Simulation summary

Task: estimate the B3LYP result for ScInAlGaO6 (space group Cm).
Answer: theoretical band gap 5.0 eV

Task: estimate the r²SCAN result for MgPbS2 (space group Pmmn).
Answer: theoretical band gap 1.5 eV

Q: What does HSE06@PBE give for GaAlAs2 (space group P3m1)?
A: The theoretical band gap is 1.5 eV.

Q: What does PBEsol give for ordered In₀.₅Al₀.₅Sb (space group R3m)?
A: The theoretical band gap is 0.4 eV.

Task: estimate the HSE06@PBE result for a (100) slab of ordered In₀.₅Al₀.₅N (space group Pna2₁) (14.4-Å-thick slab).
Answer: theoretical band gap 2.0 eV
In experiments on In0.5Al0.5N (alloy, wurtzite, P63mc), the optical gap is 2.56 eV (film, sputtered on sapphire, degenerate n-type 10^20-10^21 cm-3, Burstein-Moss shifted).

Task: estimate the PBE result for Gd1 Pd3 (space group Pm3̄m).
Answer: theoretical band gap 0.0 eV

Q: What does r²SCAN give for a (100) slab of rutile (TiO₂) (9.2-Å-thick slab)?
A: The theoretical band gap is 2.8 eV.
Experimentally, bulk TiO2 (rutile, P42/mnm) has a band gap of 3.03 eV.

Task: estimate the vdW-DF result for a (100) slab of ordered Ge₀.₇₅Si₀.₂₅ (space group C2/m) (H-terminated 13.0 Å slab).
Answer: theoretical band gap 0.9 eV

Task: estimate the HSE06 result for Hg2SSe (space group P63mc).
Answer: theoretical band gap 0.0 eV

Task: estimate the PBE result for the (110) surface of Nb5CN4 (space group I4/m) (4.9 Å film).
Answer: theoretical band gap 0.0 eV

Task: estimate the PBEsol result for a (100) slab of In3 P2 Sb1 (space group I4̄m2) (6.5-Å-thick slab) (remark: doubtful: the gap is so narrow that the bands may be crossed or inverted).
Answer: theoretical band gap 0.0 eV

Q: What does GLLB-SC give for a nanosheet of ordered SnS₀.₅Se₀.₅ (space group Amm2) (1 ML)?
A: The theoretical band gap is 1.9 eV.